Formula  Symmetry  Case  experiment  Functional  Remark  Result
TaW3N4  Amm2  -  -  PBE  -  V/N 10.5 A^3/atom
HfZr2TiO8  I-4  +0.5% biaxial strain in the (110) plane  -  PBE  -  calculated E_g 3.33 eV
SrHfO3  P4mm  at 10 GPa  SrHfO3 (cubic perovskite, Pm-3m) at ambient pressure: band gap 6.1 eV  PBEsol  -  calculated E_g 3.75 eV
ScHfFe4  F-43m  -  -  PET-OMat-S (machine-learned potential)  -  formation enthalpy -0.30 eV per atom
Ca4Fe6MoO16  Fmm2  -  -  PBE+U  -  net magnetization 0.00 μB per atom
V9Ru2Ni2Ge  I4/mcm  -  -  PBE  -  V/N 13.3 A^3/atom
SnWO5  Pmc21  -  -  PBE+U  -  effective mass of electrons 1.55 m_0
Zr3Nb3SnSb  R3  +3.38% shear strain between [1-100] and [0001]  -  PBEsol  -  DOS within ~0.2 eV of E_F 1.321 states/eV per atom; strain energy per atom 2.863 meV/atom; shear stress 1.626 GPa
α-SnO  P4/nmm  -1.5% biaxial strain in the (001) plane  unstrained SnO (P4/nmm): band gap 0.7 eV (indirect, optical absorption)  LDA (VWN)  -  calculated E_g 0.00 eV
Sn6As3I2Cl  C2/m  -  -  r2SCAN  -  DOS within ~0.4 eV of E_F 0.109 states/eV per atom
PtNiO4  C2/m  -  -  PBE+D3(BJ)  -  minimum first-shell coordination distance d_min of O 1.895 Å; distance from oxygen to the furthest atom in its first coordination sphere 2.023 Å
IrSn2  Fm-3m  -  -  LDA  -  DOS within ~0.2 eV of E_F 0.432 states/eV per atom; average electron speed at the Fermi level 7.604 10⁵ m/s; G_H 35.91 GPa; Young's modulus (Voigt–Reuss–Hill average) 99.09 GPa; elastic stiffness coefficient c11 190.7 GPa; elastic stiffness coefficient c12 110.4 GPa
Hf2SSe3  P3m1  -1% biaxial strain in the (0001) plane  -  PBE+D3(BJ)  -  out-of-plane strain ε_⊥ for the (0001) orientation 0.377 %
Ba2TiSnO6  P4mm  +2% biaxial strain in the (001) plane  -  PET-OMAD-S (machine-learned potential)  -  V/N 13.8 A^3/atom
W6GaAl  Pm-3  -2.4% uniaxial strain along [110]  -  PET-MAD-S 1.6 (machine-learned potential)  -  V/N 15.2 A^3/atom
HfZrO4  P-4m2  -1% biaxial strain in the (001) plane  -  HSE06@PBE  -  calculated E_g 6.35 eV
CdZnSeTe  P3m1  +1.5% biaxial strain in the (11-20) plane  -  PET-OMAD-S (machine-learned potential)  -  V/N 28.5 A^3/atom
Sn3GeSi2N8  Pm  -  -  optB88-vdW  doubtful  direction-averaged hole mass m_h (harmonic mean) 1.613 m_0
Y2O3  R-3c  +1.5% biaxial strain in the (0001) plane, other dimensions held  -  PBE  -  strain energy per atom 7.135 meV/atom; avg. in-plane stress (+ = tension) 5.279 GPa
Ba2ZrSnO6  P4/mmm  -  -  rigid-ion Morse (force field)  -  bulk modulus B_0 166 GPa
diamond cubic Si  Fd-3m  -  highest zone-centre phonon 520 cm⁻¹ (diamond cubic, single crystal, micro-Raman)  PBE  without LO-TO splitting  ω_max(Γ) 502 cm^-1
PtAs2  Pa-3  -  -  PBE  without LO-TO splitting  ω_max(Γ) 271 cm^-1
ZrMoSe8  P422  -  -  PBE  -  DOS within ~0.2 eV of E_F 0.305 states/eV per atom
YRh3C  Pm-3m  +3% uniaxial strain along [111], other dimensions held  -  r2SCAN+D3(BJ)  -  strain energy per atom 12.45 meV/atom; σ_uniaxial (tensile > 0) 9.132 GPa